Compound & Symmetry & measured & Theory & Elastic shear modulus [GPa] & Young's modulus [GPa] & Poisson ratio & Mass density [g/cm3] & Bulk modulus [GPa] & Universal elastic anisotropy index \\
\hline
C3H4AgN3 & Pna21 & - & r2SCAN+rVV10 & 9.8 & 26.7 & 0.36 & 2.94 & 24.1 & 2.5 \\
monoclinic K2SrThS4 & P2/m & - & r2SCAN+rVV10 & 25.1 & 62.5 & 0.24 & 3.84 & 40.1 & 0.44 \\
C24H18CuN8O2 & P-1 & - & r2SCAN+rVV10 & 7.8 & 20.3 & 0.30 & 1.71 & 15.5 & 3.3 \\
tetragonal Sc2TiAlC & P4/mmm & - & r2SCAN & 100 & 236 & 0.18 & 3.48 & 121 & 0.10 \\
hexagonal TiNbAlC & P-6m2 & TiNbAlC (alloy, P63/mmc): bulk modulus = 183 GPa (synchrotron XRD in diamond anvil cell) & r2SCAN & 124 & 298 & 0.21 & 5.27 & 169 & 0.04 \\
monoclinic SnTeSe4 & P2/m & - & r2SCAN+rVV10 & 16.0 & 40.6 & 0.27 & 5.71 & 24.3 & 2.9 \\
Li3NbO4 & P2/c & - & r2SCAN & 59.0 & 148 & 0.25 & 3.97 & 98.6 & 1.7 \\
MnTaSe4 & C2/m & - & r2SCAN+rVV10 & 21.6 & 53.8 & 0.25 & 6.80 & 31.0 & 2.0 \\